Q: What does r2SCAN+rVV10 give for BiGaTe (#6) (at 600 K)?
A: The lattice thermal conductivity (κl) along [100] is 0.94 W m⁻¹ K⁻¹, the b-axis lattice thermal conductivity is 2.3 W m⁻¹ K⁻¹ and the lattice thermal conductivity κl in the c direction is 0.42 W m⁻¹ K⁻¹.

Q: What does r2SCAN+U give for ZnMn(CO3)2 (#148) (at 600 K)?
A: The lattice thermal conductivity (κl) along [100] is 3.0 W m⁻¹ K⁻¹, the b-axis lattice thermal conductivity is 3.0 W m⁻¹ K⁻¹ and the lattice thermal conductivity κl in the c direction is 2.7 W m⁻¹ K⁻¹.

Q: What does r2SCAN+U give for ZnCoPdO4 (#74) (at 600 K)?
A: The lattice thermal conductivity κL is 9.6 W m⁻¹ K⁻¹, the lattice thermal conductivity without isotope scattering is 9.7 W m⁻¹ K⁻¹, the lattice thermal conductivity of a polycrystal with 100 nm grains is 6.0 W m⁻¹ K⁻¹, the lattice component of thermal diffusivity is 2.7 mm²/s, the constant-volume volumetric heat capacity ρc_v is 3.52 MJ/(m³ K) and the heat-capacity-weighted relative anharmonic linewidth (% of phonon frequency) is 2.5.

Q: What does r²SCAN give for CaAl2S4 (Fddd) (at 300 K)?
A: The lattice thermal conductivity κL is 2.4 W m⁻¹ K⁻¹, the lattice thermal conductivity without isotope scattering is 2.5 W m⁻¹ K⁻¹, the lattice thermal conductivity of a polycrystal with 100 nm grains is 1.9 W m⁻¹ K⁻¹, the lattice component of thermal diffusivity is 1.5 mm²/s, the constant-volume volumetric heat capacity ρc_v is 1.63 MJ/(m³ K) and the heat-capacity-weighted relative anharmonic linewidth (% of phonon frequency) is 1.6.

Task: estimate the r2SCAN+rVV10 result for PdO2 (#186) (at 300 K).
Answer: lattice thermal conductivity (κl) along [100] 300 W m⁻¹ K⁻¹, b-axis lattice thermal conductivity 300 W m⁻¹ K⁻¹ and lattice thermal conductivity κl in the c direction 5.2 W m⁻¹ K⁻¹

Q: What does r2SCAN+U give for Ni2ScTaO6 (#146) (at 300 K)?
A: The lattice thermal conductivity κL is 9.4 W m⁻¹ K⁻¹, the lattice thermal conductivity without isotope scattering is 9.5 W m⁻¹ K⁻¹, the lattice thermal conductivity of a polycrystal with 100 nm grains is 5.0 W m⁻¹ K⁻¹, the lattice component of thermal diffusivity is 3.2 mm²/s, the constant-volume volumetric heat capacity ρc_v is 2.94 MJ/(m³ K) and the heat-capacity-weighted relative anharmonic linewidth (% of phonon frequency) is 1.8.

Task: estimate the r2SCAN+U result for BiNiO3 (#2) (at 600 K).
Answer: lattice thermal conductivity (κl) along [100] 1.9 W m⁻¹ K⁻¹, b-axis lattice thermal conductivity 1.7 W m⁻¹ K⁻¹ and lattice thermal conductivity κl in the c direction 1.7 W m⁻¹ K⁻¹

Task: estimate the r2SCAN+U result for In2CrF6 (#2) (at 300 K).
Answer: lattice thermal conductivity κL 1.7 W m⁻¹ K⁻¹, lattice thermal conductivity without isotope scattering 1.7 W m⁻¹ K⁻¹, lattice thermal conductivity of a polycrystal with 100 nm grains 1.5 W m⁻¹ K⁻¹, lattice component of thermal diffusivity 0.67 mm²/s, constant-volume volumetric heat capacity ρc_v 2.61 MJ/(m³ K) and heat-capacity-weighted relative anharmonic linewidth (% of phonon frequency) 6.2

Task: estimate the r²SCAN result for Sr2YbTaO6 (P21/c) (at 600 K).
Answer: lattice thermal conductivity (κl) along [100] 2.0 W m⁻¹ K⁻¹, b-axis lattice thermal conductivity 2.0 W m⁻¹ K⁻¹ and lattice thermal conductivity κl in the c direction 2.1 W m⁻¹ K⁻¹

Q: What does r2SCAN+rVV10 give for KMgBi (#129) (at 300 K)?
A: The lattice thermal conductivity (κl) along [100] is 4.1 W m⁻¹ K⁻¹, the b-axis lattice thermal conductivity is 4.1 W m⁻¹ K⁻¹ and the lattice thermal conductivity κl in the c direction is 1.3 W m⁻¹ K⁻¹.
In experiments on it, the thermal conductivity is 3.4 W/(m K) (single crystal, in the basal plane, 300 K, steady-state heater and sink) and the thermal conductivity is 0.929 W/(m K) (single crystal, along c, 300 K, steady-state heater and sink).

Task: estimate the r2SCAN+rVV10 result for Cu2In2Te3S (#5) (at 300 K).
Answer: lattice thermal conductivity (κl) along [100] 5.8 W m⁻¹ K⁻¹, b-axis lattice thermal conductivity 5.4 W m⁻¹ K⁻¹ and lattice thermal conductivity κl in the c direction 5.7 W m⁻¹ K⁻¹

Task: estimate the r²SCAN result for CaPd(BO3)2 (#148) (at 300 K).
Answer: lattice thermal conductivity κL 14 W m⁻¹ K⁻¹, lattice thermal conductivity without isotope scattering 15 W m⁻¹ K⁻¹, lattice thermal conductivity of a polycrystal with 100 nm grains 8.7 W m⁻¹ K⁻¹, lattice component of thermal diffusivity 5.8 mm²/s, constant-volume volumetric heat capacity ρc_v 2.45 MJ/(m³ K) and heat-capacity-weighted relative anharmonic linewidth (% of phonon frequency) 0.99

Task: estimate the r2SCAN+rVV10 result for BaGd2Se4 (#62) (at 300 K).
Answer: lattice thermal conductivity (κl) along [100] 1.4 W m⁻¹ K⁻¹, b-axis lattice thermal conductivity 3.5 W m⁻¹ K⁻¹ and lattice thermal conductivity κl in the c direction 1.7 W m⁻¹ K⁻¹

Task: estimate the r²SCAN result for CaZrV2O8 (#119) (at 600 K).
Answer: lattice thermal conductivity κL 3.1 W m⁻¹ K⁻¹, lattice thermal conductivity without isotope scattering 3.1 W m⁻¹ K⁻¹, lattice thermal conductivity of a polycrystal with 100 nm grains 2.9 W m⁻¹ K⁻¹, lattice component of thermal diffusivity 1.0 mm²/s, constant-volume volumetric heat capacity ρc_v 2.98 MJ/(m³ K) and heat-capacity-weighted relative anharmonic linewidth (% of phonon frequency) 5.8

Q: What does r²SCAN give for BeCdGe2As4 (I-4) (at 600 K)?
A: The lattice thermal conductivity (κl) along [100] is 6.8 W m⁻¹ K⁻¹, the b-axis lattice thermal conductivity is 6.8 W m⁻¹ K⁻¹ and the lattice thermal conductivity κl in the c direction is 5.5 W m⁻¹ K⁻¹.

Q: What does r²SCAN give for BaMnAsF (#129) (at 600 K)?
A: The lattice thermal conductivity κL is 2.9 W m⁻¹ K⁻¹, the lattice thermal conductivity without isotope scattering is 2.9 W m⁻¹ K⁻¹, the lattice thermal conductivity of a polycrystal with 100 nm grains is 2.2 W m⁻¹ K⁻¹, the lattice component of thermal diffusivity is 1.6 mm²/s, the constant-volume volumetric heat capacity ρc_v is 1.87 MJ/(m³ K) and the heat-capacity-weighted relative anharmonic linewidth (% of phonon frequency) is 2.9.

Task: estimate the r2SCAN+rVV10 result for SrGeSe2 (#26) (at 600 K).
Answer: lattice thermal conductivity κL 1.2 W m⁻¹ K⁻¹, lattice thermal conductivity without isotope scattering 1.2 W m⁻¹ K⁻¹, lattice thermal conductivity of a polycrystal with 100 nm grains 1.1 W m⁻¹ K⁻¹, lattice component of thermal diffusivity 0.75 mm²/s, constant-volume volumetric heat capacity ρc_v 1.59 MJ/(m³ K) and heat-capacity-weighted relative anharmonic linewidth (% of phonon frequency) 4.5

Q: What does r²SCAN give for PdAu2F8 (#14) (at 300 K)?
A: The lattice thermal conductivity (κl) along [100] is 1.0 W m⁻¹ K⁻¹, the b-axis lattice thermal conductivity is 2.3 W m⁻¹ K⁻¹ and the lattice thermal conductivity κl in the c direction is 2.0 W m⁻¹ K⁻¹.

Q: What does r2SCAN+U give for NiTaO4 (I41md) (at 600 K)?
A: The lattice thermal conductivity κL is 4.0 W m⁻¹ K⁻¹, the lattice thermal conductivity without isotope scattering is 4.0 W m⁻¹ K⁻¹, the lattice thermal conductivity of a polycrystal with 100 nm grains is 3.1 W m⁻¹ K⁻¹, the lattice component of thermal diffusivity is 1.1 mm²/s, the constant-volume volumetric heat capacity ρc_v is 3.57 MJ/(m³ K) and the heat-capacity-weighted relative anharmonic linewidth (% of phonon frequency) is 4.2.

Task: estimate the r2SCAN+rVV10 result for K2Sc2SnS6 (#12) (at 600 K).
Answer: lattice thermal conductivity κL 1.4 W m⁻¹ K⁻¹, lattice thermal conductivity without isotope scattering 1.4 W m⁻¹ K⁻¹, lattice thermal conductivity of a polycrystal with 100 nm grains 1.2 W m⁻¹ K⁻¹, lattice component of thermal diffusivity 0.85 mm²/s, constant-volume volumetric heat capacity ρc_v 1.64 MJ/(m³ K) and heat-capacity-weighted relative anharmonic linewidth (% of phonon frequency) 4.9

Q: What does r²SCAN give for InNbO4 (#12) (at 300 K)?
A: The lattice thermal conductivity (κl) along [100] is 5.6 W m⁻¹ K⁻¹, the b-axis lattice thermal conductivity is 9.1 W m⁻¹ K⁻¹ and the lattice thermal conductivity κl in the c direction is 4.8 W m⁻¹ K⁻¹.

Task: estimate the r²SCAN result for IrGeP (Pmn21) (at 600 K).
Answer: lattice thermal conductivity κL 13 W m⁻¹ K⁻¹, lattice thermal conductivity without isotope scattering 13 W m⁻¹ K⁻¹, lattice thermal conductivity of a polycrystal with 100 nm grains 8.2 W m⁻¹ K⁻¹, lattice component of thermal diffusivity 5.1 mm²/s, constant-volume volumetric heat capacity ρc_v 2.52 MJ/(m³ K) and heat-capacity-weighted relative anharmonic linewidth (% of phonon frequency) 1.1

Q: What does r²SCAN give for ZnGa2S4 (#111) (at 600 K)?
A: The lattice thermal conductivity (κl) along [100] is 7.5 W m⁻¹ K⁻¹, the b-axis lattice thermal conductivity is 7.5 W m⁻¹ K⁻¹ and the lattice thermal conductivity κl in the c direction is 6.3 W m⁻¹ K⁻¹.

Task: estimate the r2SCAN+rVV10 result for TlSbO2 (#15) (at 300 K).
Answer: lattice thermal conductivity κL 2.2 W m⁻¹ K⁻¹, lattice thermal conductivity without isotope scattering 2.2 W m⁻¹ K⁻¹, lattice thermal conductivity of a polycrystal with 100 nm grains 1.7 W m⁻¹ K⁻¹, lattice component of thermal diffusivity 1.2 mm²/s, constant-volume volumetric heat capacity ρc_v 1.77 MJ/(m³ K) and heat-capacity-weighted relative anharmonic linewidth (% of phonon frequency) 3.4

Q: What does r2SCAN+rVV10 give for Ge2SeS (P21/m) (at 600 K)?
A: The lattice thermal conductivity (κl) along [100] is 1.5 W m⁻¹ K⁻¹, the b-axis lattice thermal conductivity is 4.0 W m⁻¹ K⁻¹ and the lattice thermal conductivity κl in the c direction is 0.65 W m⁻¹ K⁻¹.

Q: What does r²SCAN give for SrRuVO6 (#143) (at 300 K)?
A: The lattice thermal conductivity κL is 4.5 W m⁻¹ K⁻¹, the lattice thermal conductivity without isotope scattering is 4.5 W m⁻¹ K⁻¹, the lattice thermal conductivity of a polycrystal with 100 nm grains is 3.4 W m⁻¹ K⁻¹, the lattice component of thermal diffusivity is 1.9 mm²/s, the constant-volume volumetric heat capacity ρc_v is 2.35 MJ/(m³ K) and the heat-capacity-weighted relative anharmonic linewidth (% of phonon frequency) is 2.8.

Q: What does r²SCAN give for DyPtSb (F-43m) (at 300 K)?
A: The lattice thermal conductivity κL is 5.6 W m⁻¹ K⁻¹, the lattice thermal conductivity without isotope scattering is 5.7 W m⁻¹ K⁻¹, the lattice thermal conductivity of a polycrystal with 100 nm grains is 3.8 W m⁻¹ K⁻¹, the lattice component of thermal diffusivity is 3.3 mm²/s, the constant-volume volumetric heat capacity ρc_v is 1.71 MJ/(m³ K) and the heat-capacity-weighted relative anharmonic linewidth (% of phonon frequency) is 0.90.

Q: What does r2SCAN+U give for CoSO4 (#62) (at 300 K)?
A: The lattice thermal conductivity (κl) along [100] is 3.4 W m⁻¹ K⁻¹, the b-axis lattice thermal conductivity is 2.7 W m⁻¹ K⁻¹ and the lattice thermal conductivity κl in the c direction is 2.6 W m⁻¹ K⁻¹.

Task: estimate the r2SCAN+rVV10 result for Mn2Se3S (Pm) (at 300 K) (remark: metallic, and in good metals electrons carry most of the heat; the lattice part leaves out scattering by electrons, so may be too high).
Answer: lattice thermal conductivity (κl) along [100] 20 W m⁻¹ K⁻¹, b-axis lattice thermal conductivity 24 W m⁻¹ K⁻¹ and lattice thermal conductivity κl in the c direction 1.8 W m⁻¹ K⁻¹

Task: estimate the r2SCAN+rVV10 result for HfTe5 (#63) (at 600 K).
Answer: lattice thermal conductivity (κl) along [100] 1.9 W m⁻¹ K⁻¹, b-axis lattice thermal conductivity 0.34 W m⁻¹ K⁻¹ and lattice thermal conductivity κl in the c direction 0.97 W m⁻¹ K⁻¹

Task: estimate the r²SCAN result for AuGeP (#5) (at 600 K).
Answer: lattice thermal conductivity (κl) along [100] 9.3 W m⁻¹ K⁻¹, b-axis lattice thermal conductivity 14 W m⁻¹ K⁻¹ and lattice thermal conductivity κl in the c direction 14 W m⁻¹ K⁻¹

Task: estimate the r²SCAN result for AlTaO4 (#109) (at 600 K).
Answer: lattice thermal conductivity (κl) along [100] 5.0 W m⁻¹ K⁻¹, b-axis lattice thermal conductivity 5.0 W m⁻¹ K⁻¹ and lattice thermal conductivity κl in the c direction 4.8 W m⁻¹ K⁻¹